DFT results

r²SCAN predicts that Be2SnSiP4 (I-4) has a lowest zone-center optical phonon frequency (negative if imaginary) of 139.6 cm⁻¹, an orientationally averaged electronic relative permittivity εr,∞ of 9.331 and a n∞ (orientational average) of 3.055. DFT-LDA gives ZnTe (zinc telluride) (P6_422, No. 181) (biaxial ε∥ = -1.2%, (11-20) plane) a volume of 23.9 Å³ per atom. Measurements on unstrained ZnTe (F-43m) find a volume of 28.22 Å³/atom (diffraction). GGA-PBEsol predicts that La4In4SeS (C2/m) (remark: without LO-TO splitting) has a highest Γ-point phonon frequency of 211 cm⁻¹. GGA-PBEsol predicts that Pb2H2O2ClBr (P3m1, No. 156) has a static dielectric constant ε0 of 17.6. GGA-PBEsol gives Zn2AgInTe4 (I-42m, No. 121) a volume of 30.4 Å³ per atom. HSE predicts that Ba2Lu2O5 (P4/mmm, No. 123) has a theoretical energy band gap of 3.44 eV. r²SCAN+D3(BJ) gives InSbSeTe2 (C2/m, No. 12) (+3% uniaxial deformation along [010]) a volume of 30.7 Å³ per atom. GGA-PBEsol predicts that Co3Al2 (R-3m, No. 166) has a lowest zone-center optical phonon frequency (negative if imaginary) of 107.4 cm⁻¹. GGA-PBEsol predicts that Ta8CuRuRh2 (I4/mmm) has a lowest zone-center optical phonon frequency (negative if imaginary) of 27.29 cm⁻¹. GGA-PBEsol predicts that Y2PtAg (Fm-3m, No. 225) (remark: doubtful: two programs disagree under PBEsol) has a ρ(300 K) of 21.3 μΩ-cm. PBEsol0 gives Cu2MgGeTe4 (I-4, No. 82) (remark: doubtful) a theoretical minimum direct band gap of 1.576 eV. rVV10 predicts that Cl (elemental chlorine) (P2_1/c, No. 14) has a lowest zone-center optical phonon frequency (negative if imaginary) of 63.70 cm⁻¹.